Computed values

Q: What does PBE+U give for spinel Ni3O4 (biaxially strained by +3% in the (001) plane)?
A: The cell volume per atom is 9.3 Å³/atom.

Task: estimate the PBEsol result for Pb2ZrTaO6 (space group P4/mmm).
Answer: cell volume per atom 13.7 Å³/atom

Task: estimate the PBE result for TiTaN2 (space group P-3m1) (remark: without LO-TO splitting).
Answer: ω_max(Γ) 521 cm^-1

Task: estimate the PET-OMat-S (machine-learned potential) result for MnS (space group P63/mmc) (uniaxially strained by -2.4% along [11-20]).
Answer: cell volume per atom 14.9 Å³/atom
As measured, unstrained MnS (F-43m) has a volume of 21.95 Å³/atom (diffraction).

Task: estimate the MACE-MPA-0 (machine-learned potential) result for tetragonal LaC2 (space group I4/mmm) (remark: without LO-TO splitting).
Answer: ω_max(Γ) 1669 cm^-1

Q: What does r2SCAN give for WMoO6 (space group Imma) (biaxially strained by +1% in the (100) plane)?
A: The cell volume per atom is 14.3 Å³/atom.

Task: estimate the SevenNet-0 (machine-learned potential) result for TaSbO5 (space group I4mm) (at 3 GPa).
Answer: cell volume per atom 18.3 Å³/atom

Q: What does SevenNet-0 (machine-learned potential) give for Ga5AlPAs5 (space group P3m1) (remark: without LO-TO splitting)?
A: The ω_max(Γ) is 333 cm^-1.

Task: estimate the SevenNet-0 (machine-learned potential) result for MnFe2Co (space group C2/m) (remark: doubtful: it relaxed to a cell whose proportions differ from the given one's by over 8%).
Answer: formation enthalpy -0.02 eV/atom

Q: What does PET-OMat-S (machine-learned potential) give for a freestanding sheet of CdBr2 (remark: without LO-TO splitting)?
A: The ω_max(Γ) is 167 cm^-1.

Q: What does PBEsol give for Pb2TiVS6 (space group Pmm2) (biaxially strained by +1.6% in the (001) plane)?
A: The N(E_F) is 0.285 states/eV per atom, the spin polarization around the Fermi energy is 83.29 % and the largest local magnetic moment (spin contribution) is 0.954 Bohr magnetons.

Task: estimate the PBEsol result for Li2GeMoO6 (space group R-3).
Answer: static k value 44.9

Task: estimate the PET-OMat-S (machine-learned potential) result for alpha-LiFePO4 (biaxially strained by +1% in the (001) plane).
Answer: elastic strain energy 1.217 meV atom⁻¹ and average in-plane normal stress (+ tensile, − compressive) 1.733 GPa

Task: estimate the PBE result for Mo2Ni3Ag3 (space group Pm).
Answer: density of states within about 0.2 eV of the Fermi energy 0.840 states/eV per atom

Q: What does PET-OMAD-S (machine-learned potential) give for Ga2Al2N3As (space group Cm)?
A: The cell volume per atom is 13.4 Å³/atom.

Q: What does PBEsol give for a sheet of Ge2SSe (+4% uniaxial strain along a shortest lattice vector, other dimensions held)?
A: The electron affinity is 3.62 eV.

Q: What does MACE-MPA-0 (machine-learned potential) give for MgNi2P (space group Pnma)?
A: The cell volume per atom is 13.0 Å³/atom.

Task: estimate the PBEsol result for Fe5Co2Ni3 (space group P2/m) (under uniaxial strain of +2% in the [010] direction, other dimensions fixed).
Answer: net magnetization 1.77 μ_B/atom

Task: estimate the rev-vdW-DF2 result for Ge4SSe2Te (space group Pm) (+3.6% uniaxial strain along [100]).
Answer: computed minimum vertical band gap 0.804 eV

Task: estimate the r2SCAN result for CaTiMoO6 (space group P312) (-1% uniaxial strain along [0001]).
Answer: avg. transverse strain ε_T 0.163 %

Task: estimate the r2SCAN result for Ba2TiSi2O8 (space group P4bm) (biaxially strained by +4.5% in the (001) plane) (remark: doubtful).
Answer: elastic strain energy 40.82 meV atom⁻¹

Q: What does r2SCAN give for MgSn2TeO6 (space group Fm-3m) (on the lattice of MgPb2TeO6)?
A: The ⟨d_NN⟩ is 2.117 angstrom and the mean distance between the tin site and the 12 closest atoms is 2.824 angstrom.

Task: estimate the revTPSS result for RhCu5Al2 (space group R-3m).
Answer: density of states within about 0.2 eV of the Fermi energy 0.308 states/eV per atom

Task: estimate the r2SCAN result for TaVCN (space group P4/mmm).
Answer: formation enthalpy -0.86 eV/atom